CsBSe3(001) surface (#14), 5.9 Å film by DFT (PBEsol) -> calculated band gap 1.61 eV
BN (P-6m2), sheet, 3 layers by HSE06 hybrid DFT -> calculated band gap 5.71 eV; vs measured: BN (P-6m2): optical gap 5.83 eV (film, 1 layer, UV-vis absorption)
Si3Ge (P-4m2) by HSEsol -> calculated band gap 0.85 eV
insoluble anhydrite (calcium sulphate), (100) face, 7.0 Å film by r2SCAN meta-GGA -> calculated band gap 6.48 eV
ZnMgO2 (#187) by DFT (PBE) -> calculated band gap 1.32 eV; vs measured: Mg0.5Zn0.5O (alloy): band gap 4.5 eV (film)
Ta3N5 (Cmcm) by PBE0@PBE -> calculated band gap 3.03 eV
β-Ge3N4 (P63/m), (0001) surface, 7.8 Å film by DFT (PBEsol) -> calculated band gap 0.64 eV
LaSO (Cmce) by HSE06@PBE -> calculated band gap 2.55 eV; vs measured: band gap 2.56 eV (powder, diffuse reflectance)
ZnK4P2(11-20) surface (#166), 5.7 Å film by DFT (PBE) -> calculated band gap 0.54 eV
SnSi2CGe2 (I-4m2), (100) surface, 7.3 Å film by r2SCAN meta-GGA -> calculated band gap 0.00 eV
Mg3H2Cl4, slab cut parallel to the (100) plane, about 7 Å thick (on the ordered crystal's own axes), with I for the outermost Cl by HSE06@PBE -> calculated band gap 3.37 eV
Ge2CO2 (#119), free-standing 2D crystal, 4 layers by HSE06 hybrid DFT -> calculated band gap 2.84 eV